We ran DFT-r2SCAN on tetragonal YSc4Pd5 (P4/mmm, tetragonal) and found that its number of electrons in occupied 4d states per Y atom is 2.0, its centre of gravity of the occupied Y 4d states with respect to the Fermi energy is -2.35 eV, its number of electrons in occupied 3d states per Sc atom is 1.7, its centre of gravity of the occupied Sc 3d states with respect to the Fermi energy is -2.46 eV, its number of electrons in occupied 4d states per Pd atom is 9.3 and its centre of gravity of the occupied Pd 4d states with respect to the Fermi energy is -3.66 eV.
We ran r2SCAN+rVV10 on triclinic C15H18N2O4 (P-1, triclinic) and found that its C–H nearest-neighbor distance is 1.08 Å, its C–N nearest-neighbor distance is 1.30 Å, its C–O nearest-neighbor distance is 1.34 Å and its NN C–C separation is 1.37 Å.
We ran DFT-r2SCAN on orthorhombic Nd4O4Se3 (Amm2, orthorhombic) and found that its electron effective mass along a is 0.095 m_e, its electron effective mass along b is 1.8 m_e and its electron effective mass along [001] is 3.6 m_e.
We ran r2SCAN+rVV10 on monoclinic C2H10ClN2O2P (P21, monoclinic) and found that its mean C Bader volume is 9.9 Å³, its mean H Bader volume is 3.7 Å³, its mean P Bader volume is 4.1 Å³, its mean O Bader volume is 16.4 Å³, its mean N Bader volume is 12.6 Å³ and its mean Cl Bader volume is 34.1 Å³.
We ran DFT-r2SCAN on HfTiCu2Ge4 (P4mm) and found that its density of electronic states at εF is 0.44 per eV per atom.
We ran r2SCAN+rVV10 on orthorhombic lanthanum fluoride selenide (Pnma, orthorhombic) and found that its theoretical VBM–CBM gap is 3.35 eV. In the lab, LaSeF (P4/nmm) shows a band gap of 2.2 eV.
When hexagonal V3AuC2 (P63/mmc, hexagonal) is calculated with DFT-r2SCAN, the reflectivity at 450 nm is 51 %, the reflectivity at 550 nm is 56 %, the reflectivity at 633 nm is 61 % and the reflectivity at 650 nm is 60 %.
We ran DFT-r2SCAN on orthorhombic LaRhPd4 (Cmmm, orthorhombic) and found that its La-5d N(EF) per eV per La atom is 0.24, its La-4f N(EF) per eV per La atom is 0.043, its Rh-4d N(EF) per eV per Rh atom is 1.31 and its Pd-4d N(EF) per eV per Pd atom is 0.64.
When monoclinic C7H8BrNO2S (P21/c, monoclinic) is calculated with r2SCAN+rVV10, the hole effective mass at 3 degrees from the crystallographic c direction is 8.5 m_e, the m* of holes at 3° from the normal to (100) is 18 m_e and the effective mass of holes in the b direction is 26 m_e.
When orthorhombic Ag3PSe4 (Pmn21, orthorhombic) is calculated with DFT-r2SCAN, the number of electrons in occupied 4d states per Ag atom is 9.8, the barycentre of the filled part of the Ag 4d band referenced to the valence band edge Ev is -3.63 eV, the number of electrons in occupied 3p states per P atom is 2.9, the number of electrons in occupied 4p states per Se atom is 4.6 and the barycentre of the filled part of the Se 4p band referenced to the valence band edge Ev is -3.05 eV.
When Cs2Li2PbBr6 (C2/m) is calculated with r2SCAN+rVV10, the V/N is 36.2 A^3/atom.
We ran DFT-r2SCAN on monoclinic AgCrO3F (C2/m, monoclinic) and found that its number of electrons in occupied 2p states per F atom is 5.5 and its barycentre of the filled part of the F 2p band referenced to the valence band edge Ev is -4.77 eV.
When orthorhombic MgPd6Ag5 (Cmmm, orthorhombic) is calculated with DFT-r2SCAN, the average interband ε₂ between 800 and 2500 nm is 13.
When monoclinic Pt2Cu3Au2 (C2/m, monoclinic) is calculated with DFT-r2SCAN, the product of resistivity and electron mean free path along the least favourable axis is 14.1 ×10⁻¹⁶ Ω m².
We ran DFT-r2SCAN on rhombohedral BaMgAu4Sn2 (R-3m, rhombohedral) and found that its ħω_p is 4.20 eV, its rms electron group velocity at EF is 7.16 ×10⁵ m/s, its ρ0 × λ is 21.2 ×10⁻¹⁶ Ω m², its minimum plasma frequency is 2.58 eV, its maximum plasma frequency is 4.81 eV and its resistivity scaling figure of merit ρλ for the best axis is 17.0 ×10⁻¹⁶ Ω m².
When Ca2Sc4As3O2 (I4/mmm) is calculated with DFT-r2SCAN, the absorptive part of the interband relative permittivity at 0.5 eV is 11, the absorptive part of the interband relative permittivity at 0.75 eV is 16, the absorptive part of the interband relative permittivity at 1 eV is 6.8, the absorptive part of the interband relative permittivity at 1.25 eV is 9.7, the absorptive part of the interband relative permittivity at 1.5 eV is 11 and the absorptive part of the interband relative permittivity at 2 eV is 3.4.